DFT results

BSH (No. 11) by HSE06+D3 => volume 13.8 Å³ per atom
Sc₄As₃S (No. 65) by r²SCAN+SOC => volume 19.8 Å³ per atom
ordered Sn₀.₁₂₅Si₀.₃₇₅Ge₀.₅ (No. 160) by PET-OMAD-S (machine-learned potential) => volume 22.9 Å³ per atom
ordered Mg₀.₅Zn₀.₅Lu (No. 225) by optB86b-vdW => volume 22.6 Å³ per atom
LaCuO₃ (No. 167) by PBEsol => volume 11.3 Å³ per atom [experimental value: volume = 11.54 Å³/atom (diffraction)]
YRhIn₂ (No. 63), -0.8% (100) biaxial strain by CHGNet 0.3.0 (machine-learned potential) => volume 22.1 Å³ per atom
BeCdSi₂P₄ (No. 82) by r²SCAN+D3(BJ) => volume 18.6 Å³ per atom
Ti₅C₂N₃ (No. 187) by PBEsol => volume 9.9 Å³ per atom